Crystal & Space group & System & Method & Result & lab value \\
\hline
Hf3Ni3Sb4 & I-43d, no. 220 & compare: mixture & RPBE & volume in RPBE 19.29 Å³ per atom; formation energy in RPBE -0.525 eV per atom & - \\
Zr2AlC MAX phase & P6_3/mmc, no. 194 & compare: mixture & RPBE & volume in RPBE 17.72 Å³ per atom; formation energy in RPBE -0.659 eV per atom & - \\
CoNiBe2 & Fm-3m & compare: elements & RPBE & volume in RPBE 8.97 Å³ per atom; formation energy in RPBE -0.389 eV per atom & - \\
MgAg4 & I4/m, no. 87 & compare: elements & RPBE & volume in RPBE 18.75 Å³ per atom; formation energy in RPBE -0.126 eV per atom & - \\
Ga2GeO5 & C2/m, no. 12 & compare: mixture & RPBE & volume in RPBE 12.43 Å³ per atom; formation energy in RPBE -1.566 eV per atom & - \\
ordered Hf0.5Zr0.5N & R-3m, no. 166 & compare: structure & RPBE & volume in RPBE 12.15 Å³ per atom; formation energy in RPBE -1.516 eV per atom & - \\
Li2Mg2HgCd5 & Amm2, no. 38 & compare: elements & RPBE & volume in RPBE 21.62 Å³ per atom; formation energy in RPBE -0.144 eV per atom & - \\
SrCu2Si2 & I4/mmm, no. 139 & compare: mixture & RPBE & volume in RPBE 18.09 Å³ per atom; formation energy in RPBE -0.329 eV per atom & volume 17.64 Å³/atom (diffraction) \\
MgP2O6 & C2 & compare: structure & RPBE & volume in RPBE 14.96 Å³ per atom; formation energy in RPBE -2.214 eV per atom & - \\
CaCu4P2 & R-3m, no. 166 & compare: structure & RPBE & volume in RPBE 15.58 Å³ per atom; formation energy in RPBE -0.391 eV per atom & - \\
Fe2B3 & P6_3/mmc, no. 194 & compare: mixture & RPBE & volume in RPBE 8.01 Å³ per atom; formation energy in RPBE -0.206 eV per atom & - \\
Sc2ZrIn & P4/mmm, no. 123 & compare: mixture & RPBE & volume in RPBE 23.46 Å³ per atom; formation energy in RPBE -0.225 eV per atom; largest moment on an atom in RPBE 0.00 μB & - \\
CdCN2 & R-3m & compare: mixture & RPBE & volume in RPBE 14.27 Å³ per atom; formation energy in RPBE 0.188 eV per atom & volume 13.10 Å³/atom (diffraction) \\
RhO(OH) & R3m, no. 160 & compare: structure & RPBE & volume in RPBE 9.86 Å³ per atom; formation energy in RPBE -0.683 eV per atom & - \\
anti-CdI2-type Ti2O & - & compare: structure & RPBE & volume in RPBE 12.60 Å³ per atom; formation energy in RPBE -1.667 eV per atom & - \\
LuCu3(BO3)2 & R-3, no. 148 & compare: mixture & RPBE & volume in RPBE 11.83 Å³ per atom; formation energy in RPBE -1.665 eV per atom & - \\
SrCu2O2 & I4_1/amd, no. 141 & compare: mixture & RPBE & volume in RPBE 15.85 Å³ per atom; formation energy in RPBE -1.271 eV per atom & - \\
Th5SbTe4 & I4/m, no. 87 & compare: mixture & RPBE & volume in RPBE 32.27 Å³ per atom; formation energy in RPBE -0.963 eV per atom & - \\
D03 Ni3Sb & - & compare: mixture & RPBE & volume in RPBE 13.42 Å³ per atom; formation energy in RPBE -0.075 eV per atom & Ni3Sb (Pmmn): volume 13.02 Å³/atom (diffraction); Ni3Sb (δ, Pmmn): formation enthalpy -75.3 kJ/mol, or -0.195 eV/atom \\
V2B3 & Cmcm, no. 63 & compare: mixture & RPBE & volume in RPBE 8.47 Å³ per atom; formation energy in RPBE -0.787 eV per atom & volume 8.41 Å³/atom (diffraction), formation enthalpy -0.71551 eV/atom (298 K) \\
SrIn3Ge & I4mm, no. 107 & compare: mixture & RPBE & volume in RPBE 30.01 Å³ per atom; formation energy in RPBE -0.217 eV per atom & - \\
KCu2Se2 & I4/mmm, no. 139 & compare: unasked & RPBE & volume in RPBE 23.51 Å³ per atom; formation energy in RPBE -0.494 eV per atom & KCu2Se2 (Fmmm): volume 21.91 Å³/atom (diffraction) \\
Li3(N3)Br2 & C2/m & compare: mixture & RPBE & volume in RPBE 18.35 Å³ per atom; formation energy in RPBE -0.732 eV per atom & - \\
Mg3AlN3 & R3m & compare: mixture & RPBE & volume in RPBE 12.41 Å³ per atom; formation energy in RPBE -0.709 eV per atom & - \\